DFT results

Crystal, Symmetry, System, Theory, Volume [Å^3/atom], experimental value
C36H32O4, No. 2, at 3 GPa, r²SCAN+D3(BJ), 7.9, "C36H32O4 (P-1) at ambient pressure: volume 9.74 Å³/atom (293 K, diffraction)"
ThBi, R-3m, +2% uniaxial strain along [0001], OFR2, 30.2, -